Calculated properties

According to PBE+D3(BJ), TiSnP2I2 [Pm] has a density of states within about 0.2 eV of the Fermi energy of 0.352 states/eV per atom.

According to SCAN, SnSe [P63/mmc] has a density of states within about 0.2 eV of the Fermi energy of 0.155 states/eV per atom and a ⟨v_F⟩ of 5.892 10⁵ m/s.

According to DFT (PBE), Cu2NiSn [Pmmn] (+4.5% biaxial strain in the (001) plane) has a density of states within about 0.2 eV of the Fermi energy of 0.475 states/eV per atom, a strain energy of 24.83 meV per atom and an average in-plane stress (tensile positive) of 5.560 GPa.

At the DFT (PBE) level, Si4GeSn3 [R3m] (+1.6% biaxial strain in the (0001) plane) shows a density of states within about 0.2 eV of the Fermi energy of 0.154 states/eV per atom, a strain energy of 4.341 meV per atom and an average in-plane stress (tensile positive) of 1.641 GPa.

According to BLYP, Cd2CrGe2 [Imm2] has a density of states within about 0.2 eV of the Fermi energy of 0.388 states/eV per atom, a degree of spin polarisation around E_F of 13.61 % and a largest local spin magnetic moment μ_spin of 3.989 μ_B.

At the DFT (PBE) level, CuBr2 [P-3m1] (remark: doubtful: a missing or small moment may come from starting with too little spin, or none) shows a density of states within about 0.2 eV of the Fermi energy of 1.955 states/eV per atom, a ⟨v_F⟩ of 1.461 10⁵ m/s and a largest local spin magnetic moment μ_spin of 0.000 μ_B. Measurements on CuBr2 (C2/m) find an ordered moment of 0.39 μB (for Cu, 1.8 K, neutron powder diffraction).

At the DFT-LDA level, Heusler Ni2MnSn [Fm-3m] shows a density of states within about 0.2 eV of the Fermi energy of 0.704 states/eV per atom, a ⟨v_F⟩ of 4.062 10⁵ m/s, a degree of spin polarisation around E_F of -29.87 % and a largest local spin magnetic moment μ_spin of 3.295 μ_B.

At the DFT-LDA level, PbIrPAs [P3m1] shows a density of states within about 0.2 eV of the Fermi energy of 0.415 states/eV per atom and a ⟨v_F⟩ of 6.567 10⁵ m/s.

According to DFT (PBE), SnSi7 [R3m] (keeping the GeSi7 lattice) has a density of states within about 0.2 eV of the Fermi energy of 0.095 states/eV per atom.

According to DFT (PBE), B2 RuAl [Pm-3m] (+0.5% biaxial strain in the (111) plane) has a density of states within about 0.2 eV of the Fermi energy of 0.799 states/eV per atom, a ⟨v_F⟩ of 5.521 10⁵ m/s, a strain energy of 0.935 meV per atom and an average in-plane stress (tensile positive) of 2.023 GPa.

According to DFT (PBEsol), Ag3In [P-6m2] has a density of states within about 0.2 eV of the Fermi energy of 0.242 states/eV per atom, a ⟨v_F⟩ of 11.44 10⁵ m/s, a Voigt–Reuss–Hill shear modulus of 27.85 GPa, an E_VRH of 76.23 GPa, an elastic stiffness coefficient c11 of 124.6 GPa and an elastic stiffness coefficient c12 of 85.04 GPa. In the lab, Ag3In (alloy, P63/mmc) shows a Young's modulus of 82.3 GPa (303 K, nanoindentation).

According to DFT (PBE), ZrTiSi2 [Pmn21] (-4.5% biaxial strain parallel to (001), zero out-of-plane strain) has a density of states within about 0.2 eV of the Fermi energy of 0.307 states/eV per atom, a strain energy of 82.35 meV per atom and an average in-plane stress (tensile positive) of -19.68 GPa.

According to DFT-LDA, ZrTi2N3 [P-3m1] has a density of states within about 0.2 eV of the Fermi energy of 0.355 states/eV per atom.

According to DFT-LDA, NiZnO4 [Amm2] (keeping the NiCdO4 lattice) has a density of states within about 0.2 eV of the Fermi energy of 0.570 states/eV per atom and a largest local spin magnetic moment μ_spin of 0.001 μ_B.

At the SCAN level, RuCo [Pm-3m] shows a density of states within about 0.2 eV of the Fermi energy of 1.164 states/eV per atom, a ⟨v_F⟩ of 4.225 10⁵ m/s, a degree of spin polarisation around E_F of 32.43 % and a largest local spin magnetic moment μ_spin of 1.945 μ_B.

According to DFT-LDA, CuPt-ordered Ga2AsSb ([0001] axis strained uniaxially by +1.5%) has a density of states within about 0.2 eV of the Fermi energy of 0.033 states/eV per atom.

At the DFT (PBE) level, InGa3N3As [Amm2] shows a density of states within about 0.2 eV of the Fermi energy of 0.088 states/eV per atom.

According to DFT (PBEsol), Si3Ge2Sn [P3m1] has a density of states within about 0.2 eV of the Fermi energy of 0.081 states/eV per atom.

At the DFT (PBEsol) level, Sn2CO [R-3m] shows a density of states within about 0.2 eV of the Fermi energy of 0.386 states/eV per atom and a ⟨v_F⟩ of 6.163 10⁵ m/s.

According to DFT-LDA, Cu3GaN [Pm-3m] has a density of states within about 0.2 eV of the Fermi energy of 0.364 states/eV per atom.

At the DFT (r2SCAN) level, PtAg3 [Pm-3m] (remark: doubtful) shows a density of states within about 0.2 eV of the Fermi energy of 0.256 states/eV per atom.

According to PBE+rVV10L, FeTiO3 [R-3] (on the lattice of FeNiO3) has a density of states within about 0.2 eV of the Fermi energy of 0.320 states/eV per atom, a degree of spin polarisation around E_F of -99.99 % and a largest local spin magnetic moment μ_spin of 3.477 μ_B. Experiment gives unstrained FeTiO3 (R-3) an ordered moment of 4 μB (for Fe, approximate, neutron diffraction).

According to DFT (PBE), Fe5Pt3 [Im-3m] (on the lattice of Fe5Co3) has a density of states within about 0.2 eV of the Fermi energy of 1.270 states/eV per atom, a degree of spin polarisation around E_F of -65.09 % and a largest local spin magnetic moment μ_spin of 2.635 μ_B.

At the DFT (PBEsol) level, LaIr5 [P6/mmm] (keeping the LaNi5 lattice) shows a density of states within about 0.2 eV of the Fermi energy of 0.989 states/eV per atom.

At the DFT (PBEsol) level, MnFePd6 [P4/mmm] ((001) in-plane biaxial strain of +1.5%) shows a density of states within about 0.2 eV of the Fermi energy of 0.719 states/eV per atom, a degree of spin polarisation around E_F of -14.99 %, a largest local spin magnetic moment μ_spin of 3.816 μ_B, a strain energy of 3.887 meV per atom and an average in-plane stress (tensile positive) of 2.863 GPa.

At the DFT (PBEsol) level, MoVN2 [P4/mmm] shows a density of states within about 0.2 eV of the Fermi energy of 0.748 states/eV per atom and a ⟨v_F⟩ of 4.279 10⁵ m/s.

At the PBE+D3(BJ) level, MoReS2Te2 [P3m1] ([0001] axis strained uniaxially by +0.8%) shows a density of states within about 0.2 eV of the Fermi energy of 0.429 states/eV per atom, a strain energy of 0.247 meV per atom and a uniaxial tensile stress (negative in compression) of 0.522 GPa.

At the DFT (PBE) level, PtPd2NiSi4 [Pm] (+0.8% biaxial strain in the (100) plane) shows a density of states within about 0.2 eV of the Fermi energy of 0.293 states/eV per atom, a strain energy of 1.639 meV per atom and an average in-plane stress (tensile positive) of 2.216 GPa.

According to RPBE, beta-NbRu has a density of states within about 0.2 eV of the Fermi energy of 1.530 states/eV per atom and a ⟨v_F⟩ of 3.456 10⁵ m/s.

According to DFT (PBE), AlIn [Pm-3m] has a density of states within about 0.2 eV of the Fermi energy of 0.466 states/eV per atom and a ⟨v_F⟩ of 14.07 10⁵ m/s.

At the DFT (PBE) level, WCu [Pmma] (keeping the WIr lattice) shows a density of states within about 0.2 eV of the Fermi energy of 0.662 states/eV per atom and a ⟨v_F⟩ of 4.355 10⁵ m/s.

At the DFT (PBE) level, TaNbCo6 [P4/mmm] (sheared by +5.4% between the [110] and [001] axes) shows a density of states within about 0.2 eV of the Fermi energy of 1.031 states/eV per atom, a strain energy of 18.17 meV per atom and a shear stress of 8.979 GPa.